First-principles data

formula  space group  theory  theoretical E_gap [eV]  measured
double perovskite IrCuSr2O6  -  r²SCAN  0.00  -
tetragonal Fe2MnO2F4  P42/mnm, tetragonal  r2SCAN+U  1.47  -
N2S3O2  C2/c  r2SCAN+D4  1.54  -
orthorhombic SrRuO3 (SRO)  Imma, orthorhombic  r²SCAN  0.00  SrRuO3 (Pnma): band gap = 0 eV (a metal, no gap)
tetragonal CsBF4 (caesium tetrafluoroborate)  P4/nmm, tetragonal  HSE06  9.73  -
Li2CaSiSe4  I-42m  HSE06  2.71  -
FeMoO4Cl  P4/nmm  PBE  1.12  -
Rb3Lu2InO6  C2/m  an optimally tuned hybrid with spin-orbit coupling  5.19  -
cubic ReTlK2O6  Fm-3m, cubic  HSE06  2.84  -
Dion–Jacobson layered perovskite Nb3Ba2CsO10  -  evGW0  3.31  band gap = 3.25 eV (powder, diffuse reflectance)
tetragonal Pb2LuTaO6 (lead lutetium tantalate)  I4, tetragonal  DD-r2SCANH with spin-orbit coupling  3.73  -
monoclinic Li3BN2 (lithium boron nitride)  C2/m, monoclinic  HSE06  4.27  -
rhombohedral NiLiCl3  R3c, rhombohedral  r²SCAN  2.51  -
trigonal HgAs2O6  P-31m, trigonal  HSE06 with spin-orbit coupling  2.65  -
tetragonal AuBiBr6  P42/m, tetragonal  HSE06  1.82  -
rhombohedral MnO2 (manganese dioxide)  R-3m, rhombohedral  HSE06  3.68  MnO2 (β, P42/mnm): band gap = 0.26 eV
orthorhombic IrLiS2  Pnma, orthorhombic  r2SCAN+rVV10  0.98  -
CuCdBS3  Cc  HSEsol  2.72  -
cubic MnLa2LiO6  Fm-3m, cubic  r2SCAN+U  0.00  -
triclinic Fe2MgSiO6  P-1, triclinic  PBE  1.04  -
monoclinic TcAgF7  C2/c, monoclinic  r2SCAN+rVV10  0.53  -
monoclinic Ti2Sr7O11  C2/m, monoclinic  HSE06  4.15  -
tetragonal BeZnMg2Se4  I-4, tetragonal  r2SCANh  3.70  -
hexagonal NaCs2P  P63/mmc, hexagonal  HSE06  1.12  -